Compound; Symmetry; Functional; Result; experiment
hexagonal CaReH9; P6_3/mmc, no. 194; PBE; "crystal density 4.249 g/cm3; nearest-neighbor distance averaged over all atoms 1.768 Å; cell length a 4.893 Å; cell length c 8.871 Å; mean distance d_avg of the 18 nearest atoms from the Ca site 2.603 Å"; -
rhombohedral LaFe2BiO6; R32, no. 155; PBEsol; "crystal density 8.239 g/cm3; nearest-neighbor distance averaged over all atoms 2.031 Å; cell length a 5.461 Å; cell length c 13.00 Å; mean distance d_avg of the 6 nearest atoms from the Fe site 1.942 Å"; -
cubic Hf3InN4; Pm-3m, no. 221; PBEsol; "crystal density 12.46 g/cm3; nearest-neighbor distance averaged over all atoms 2.274 Å; cell length a 4.549 Å; mean distance d_avg of the 6 nearest atoms from the In site 2.274 Å"; -
Pd2GeSi; P21; PBE; "crystal density 8.274 g/cm3; nearest-neighbor distance averaged over all atoms 2.504 Å; cell length a 4.971 Å; unit-cell edge length b 4.734 Å; cell length c 5.381 Å; conventional unit-cell parameter β 96.27 deg"; -
cubic molybdenum monocarbide; F-43m, no. 216; PBE; "crystal density 6.962 g/cm3; nearest-neighbor distance averaged over all atoms 2.030 Å; cell length a 4.688 Å; mean distance d_avg of the 4 nearest atoms from the Mo site 2.030 Å"; MoC (phase not stated): density = 9.2 g/cm³
B2 WMo; -; LDA; "crystal density 15.30 g/cm3; nearest-neighbor distance averaged over all atoms 2.702 Å; cell length a 3.120 Å; minimum pair distance r_min around W sites 2.702 Å"; -
orthorhombic NbZrTi2Si4; Pmmm, no. 47; PBEsol; "crystal density 5.304 g/cm3; nearest-neighbor distance averaged over all atoms 2.597 Å; cell length a 3.632 Å; unit-cell edge length b 4.455 Å; cell length c 7.589 Å; mean distance d_avg of the 12 nearest atoms from the Nb site 2.847 Å"; -
trigonal Hf3Se2Te4; P3m1, no. 156; PBE+D3(BJ); "crystal density 8.176 g/cm3; nearest-neighbor distance averaged over all atoms 2.779 Å; cell length a 3.816 Å; cell length c 19.39 Å; mean distance d_avg of the 6 nearest atoms from the Hf site 2.803 Å"; -
triclinic Li2BiSbF12; P-1, no. 2; PBE; "crystal density 4.088 g/cm3; nearest-neighbor distance averaged over all atoms 1.988 Å; unit-cell edge length b 5.590 Å; mean distance d_avg of the 6 nearest atoms from the Sb site 1.921 Å"; -
trigonal TaHf2Si3C6; P3m1, no. 156; PBEsol; "crystal density 7.601 g/cm3; nearest-neighbor distance averaged over all atoms 1.973 Å; cell length a 3.258 Å; cell length c 16.50 Å; mean distance d_avg of the 4 nearest atoms from the Hf site 2.114 Å"; -
tetragonal thallium triiodide; I4/mmm, no. 139; PBE+D3(BJ); "crystal density 6.263 g/cm3; nearest-neighbor distance averaged over all atoms 3.283 Å; cell length a 4.642 Å; cell length c 14.39 Å; mean distance d_avg of the 4 nearest atoms from the Tl site 3.283 Å"; -
tetragonal FeNiCdPb; P4mm, no. 99; PBEsol; "crystal density 11.04 g/cm3; nearest-neighbor distance averaged over all atoms 2.729 Å; cell length a 3.173 Å; cell length c 6.485 Å; mean distance d_avg of the 8 nearest atoms from the Cd site 2.726 Å"; -
tetragonal Zr2Au; I4/mmm, no. 139; PBE; "crystal density 9.854 g/cm3; nearest-neighbor distance averaged over all atoms 2.998 Å; cell length a 3.309 Å; cell length c 11.68 Å; mean distance d_avg of the 12 nearest atoms from the Zr site 3.148 Å"; a = 3.28, c = 11.6 Å (C11b)
BaSrSnZrO6; Pmmm; PBEsol; "crystal density 6.296 g/cm3; nearest-neighbor distance averaged over all atoms 2.224 Å; cell length a 4.140 Å; unit-cell edge length b 5.808 Å; cell length c 5.823 Å; mean distance d_avg of the 6 nearest atoms from the Sn site 2.054 Å"; -
VAlN; P4/nmm; PBE; "crystal density 4.452 g/cm3; nearest-neighbor distance averaged over all atoms 2.041 Å; cell length a 2.866 Å; cell length c 8.350 Å; mean distance d_avg of the 5 nearest atoms from the V site 2.047 Å"; -
triclinic MgSnS3; P1, no. 1; r2SCAN; "crystal density 3.588 g/cm3; nearest-neighbor distance averaged over all atoms 2.496 Å; cell length a 3.705 Å; unit-cell edge length b 6.313 Å; cell length c 9.675 Å; mean distance d_avg of the 6 nearest atoms from the Sn site 2.592 Å"; -
titanium dioxide(B); C2/m, no. 12; PBEsol; "crystal density 3.732 g/cm3; nearest-neighbor distance averaged over all atoms 1.852 Å; cell length a 12.18 Å; unit-cell edge length b 3.734 Å; cell length c 6.537 Å; conventional unit-cell parameter β 107.0 deg"; density = 3.73 g/cm³ (TiO2(B), monoclinic), a = 12.197, b = 3.754, c = 6.535 Å (on the paper's own axes)
Zn3MoN4; Pm; r2SCAN; "crystal density 5.808 g/cm3; nearest-neighbor distance averaged over all atoms 1.883 Å"; -
InAl5P6; Pmm2; PBEsol; "crystal density 2.845 g/cm3; nearest-neighbor distance averaged over all atoms 2.378 Å; cell length a 3.914 Å; unit-cell edge length b 11.75 Å; cell length c 5.526 Å; mean distance d_avg of the 4 nearest atoms from the P site 2.398 Å"; -
α-Ti3C2Al; -; PBEsol; "crystal density 4.338 g/cm3; nearest-neighbor distance averaged over all atoms 2.215 Å; cell length a 3.050 Å; cell length c 18.50 Å; mean distance d_avg of the 6 nearest atoms from the Al site 2.878 Å"; density = 4.24 g/cm³ (ceramic), a = 3.08 Å (powder XRD)
monoclinic CoVSi2; P2_1, no. 4; PBEsol; "crystal density 5.830 g/cm3; nearest-neighbor distance averaged over all atoms 2.310 Å; cell length a 4.591 Å; unit-cell edge length b 4.474 Å; cell length c 4.606 Å; conventional unit-cell parameter β 91.02 deg"; -
orthorhombic HfGe3O8; Amm2, no. 38; PBEsol; "crystal density 7.003 g/cm3; nearest-neighbor distance averaged over all atoms 1.851 Å; cell length a 3.632 Å; unit-cell edge length b 6.112 Å; cell length c 11.20 Å; mean distance d_avg of the 4 nearest atoms from the Ge site 1.866 Å"; -
cubic NbMn2Al; Fm-3m, no. 225; PBE; "crystal density 7.088 g/cm3; nearest-neighbor distance averaged over all atoms 2.595 Å; cell length a 5.994 Å; mean distance d_avg of the 8 nearest atoms from the Mn site 2.595 Å"; -
monoclinic Sn5GeSi2; Cm, no. 8; r2SCAN; "crystal density 5.084 g/cm3; nearest-neighbor distance averaged over all atoms 2.638 Å; cell length a 14.50 Å; unit-cell edge length b 4.366 Å; cell length c 7.570 Å; conventional unit-cell parameter β 99.99 deg"; -